First-principles data

As measured, CdSe (P63mc) has a band gap of 1.74 eV (300 K). cadmoselite (cadmium selenide) was studied in r²SCAN, where its calculated minimum vertical band gap equals 1.129 eV.

Within HSE06@PBE, calcium cyanamide (CaCN$_2$) (R$\bar{3}$m, rhombohedral) (+0.8% biaxial strain in the (0001) plane) is found to have a calculated minimum vertical band gap of 5.554 eV.

Within LDA, AlBP2 (P3m1) (-1% biaxial strain in the (11-20) plane) is found to have a calculated minimum vertical band gap of 1.159 eV.

As measured, unstrained GaAs (sphalerite, F-43m) has a band gap of 1.42 eV (298 K). zinc-blende GaAs (F-43m) (-1.2% uniaxial strain along [110]) was studied in LDA, where its calculated minimum vertical band gap equals 0.481 eV.

In the lab, unstrained ZnSe (F-43m) shows a band gap of 2.58 eV (298 K, direct). zincblende zinc selenide (+3% biaxial strain in the (110) plane) was studied in PBEsol, where its calculated minimum vertical band gap equals 0.879 eV.

strontiofluorite (strontium fluoride) was studied in GW (G0W0@PBE), where its calculated minimum vertical band gap equals 10.31 eV.

Within GW (G0W0@PBE), Na2O (Fm-3m) (-3% uniaxial strain along [001], other dimensions held) is found to have a calculated minimum vertical band gap of 3.810 eV.

Within r²SCAN, tetragonal barium peroxide (+1.5% shear strain between [110] and [001]) is found to have a calculated minimum vertical band gap of 2.742 eV.

Within HSE06@PBE, Ca$_2$P$_2$Zn (I4/mmm, tetragonal) is found to have a calculated minimum vertical band gap of 1.924 eV.

In the lab, LiF (Fm-3m) at ambient pressure shows a band gap of 14.2 eV (bulk). Within PBE+D3(BJ), griceite (lithium fluoride) (at 3 GPa) is found to have a calculated minimum vertical band gap of 9.706 eV.

BAlN2 (R-3m) was studied in PBE0@PBE, where its calculated minimum vertical band gap equals 5.502 eV.

When unstrained BeTe (F-43m) is measured, the smallest direct gap is 4.2 eV. Within HSE06@PBE, zincblende beryllium telluride (+2.25% biaxial strain in the (001) plane, other dimensions held) is found to have a calculated minimum vertical band gap of 4.378 eV.

Within PBE+D3(BJ), ordered CdS$_{0.5}$Te$_{0.5}$ (P$\bar{4}$m2, tetragonal) (+1.5% biaxial strain in the (001) plane) is found to have a calculated minimum vertical band gap of 0.567 eV.

Within PBEsol0, cubic double perovskite lead magnesium tungstate (on the lattice of Ba2MgWO6) is found to have a calculated minimum vertical band gap of 4.531 eV.

Experimentally, unstrained AlAs (F-43m) has a smallest direct gap of 3.1 eV. zincblende aluminum arsenide (-1.5% uniaxial strain along [110]) was studied in AM05, where its calculated minimum vertical band gap equals 1.904 eV.

Experiment gives unstrained InP (F-43m) a band gap of 1.35 eV (300 K). zincblende indium phosphide (F$\bar{4}$3m, cubic) (-0.75% uniaxial strain along [001]) was studied in GW (G0W0@PBE), where its calculated minimum vertical band gap equals 1.270 eV.

Within revPBE, cubic perovskite CsF$_3$Hg is found to have a calculated minimum vertical band gap of 2.197 eV.

ordered In$_{0.5}$Al$_{0.5}$Sb (P$\bar{4}$m2, tetragonal) was studied in GW (G0W0@PBE), where its calculated minimum vertical band gap equals 1.090 eV.

ordered Ga$_{0.5}$Al$_{0.5}$N (P4/mmm, tetragonal) (+1.5% uniaxial strain along [110]) was studied in revPBE+D3(BJ), where its calculated minimum vertical band gap equals 2.212 eV.

In experiments on BP (F-43m), the smallest direct gap is 4.25 eV (film, photo- and electroreflectance). Within RPBE+D3, c-boron phosphide is found to have a calculated minimum vertical band gap of 3.401 eV.

Within HSE03, ordered AlAs$_{0.5}$Sb$_{0.5}$ (P$\bar{4}$m2, tetragonal) (+2% biaxial strain in the (001) plane) is found to have a calculated minimum vertical band gap of 1.132 eV.

Within HSE06@PBE, layered LiO$_2$Rh is found to have a calculated minimum vertical band gap of 3.297 eV.

Within PBE0@PBE, scheelite-type NaO$_4$Re is found to have a calculated minimum vertical band gap of 5.979 eV.

Experiment gives unstrained Mg2Si (antifluorite, Fm-3m) a smallest direct gap of 2.27 eV (E0 transition at k = 0, tentative assignment, electroreflectance). antifluorite magnesium silicide (-2.4% biaxial strain in the (001) plane) was studied in LDA (remark: doubtful: the gap is so narrow that the bands may be crossed or inverted), where its calculated minimum vertical band gap equals 1.981 eV.

In the lab, unstrained AlP (cubic, F-43m) shows a smallest direct gap of 3.6 eV (4.2 K, at Γ point). Within HSE06@PBE, zinc-blende AlP (F-43m) (+1% uniaxial strain along [001]) is found to have a calculated minimum vertical band gap of 4.093 eV.

Within HSE06@PBE, GaHSnSr (P3m1, trigonal) (on the lattice of BaGaSnH) is found to have a calculated minimum vertical band gap of 0.807 eV.

GePbSeTe (R3m, rhombohedral) (on the lattice of PbSnSeTe) was studied in PBEsol, where its calculated minimum vertical band gap equals 0.674 eV.

rocksaline MgMoN$_2$ (+2% biaxial strain in the (0001) plane, other dimensions held) was studied in HSE06@PBE, where its calculated minimum vertical band gap equals 2.213 eV.

Measurements on unstrained BAs (F-43m) find a smallest direct gap of 4.12 eV (298 K, ellipsometry). Within PBE+D3, c-boron arsenide (+2.4% biaxial strain in the (001) plane) is found to have a calculated minimum vertical band gap of 2.862 eV.

In the lab, SiC (F-43m) shows a smallest direct gap of 6.0 eV (3C, 298 K). Within PBEsol+D3(BJ), 3C-SiC (F-43m) is found to have a calculated minimum vertical band gap of 4.468 eV.

Within WC, Ga$_2$InN$_3$ (P3m1, trigonal) is found to have a calculated minimum vertical band gap of 0.513 eV.

cubic sodium selenoantimonate (+1% biaxial strain in the (001) plane) was studied in revPBE, where its calculated minimum vertical band gap equals 0.904 eV.